Q: What does DFT-HSE06 give for Ga2Si2O7 in P21/c?
A: The cell volume per atom is 11 A^3/atom.

Task: estimate the r²SCAN+rVV10 result for AgVP2S6 in P1.
Answer: cell volume per atom 20 A^3/atom
Experimentally, AgVP2S6 (P2/c) has a volume of 20.47 Å³/atom (diffraction).

Task: estimate the r²SCAN+rVV10 result for BiIn3Te2 in P-3m1.
Answer: cell volume per atom 30 A^3/atom

Q: What does r²SCAN+rVV10 give for Y2NICl2 in C2/m?
A: The cell volume per atom is 27 A^3/atom.

Task: estimate the r²SCAN+rVV10 result for Cs3SbS3 in P213.
Answer: cell volume per atom 38 A^3/atom

Q: What does r²SCAN+rVV10 give for TlDyS2 in R-3m?
A: The cell volume per atom is 26 A^3/atom.

Q: What does DFT-r2SCAN give for ThRhSb in F-43m?
A: The cell volume per atom is 25 A^3/atom.

Q: What does DFT-r2SCAN give for Nb3Cr3N in Fd-3m?
A: The cell volume per atom is 13 A^3/atom.

Task: estimate the DFT-r2SCAN result for LiSbSe2 in R-3m.
Answer: cell volume per atom 23 A^3/atom

Task: estimate the r²SCAN+rVV10 result for Bi8Se3 in R-3m.
Answer: cell volume per atom 32 A^3/atom

Q: What does DFT-r2SCAN give for ScIr2B2 in I4/mmm?
A: The cell volume per atom is 12 A^3/atom.

Task: estimate the DFT-r2SCAN result for anti-Ruddlesden–Popper Ca4As2O.
Answer: cell volume per atom 23 A^3/atom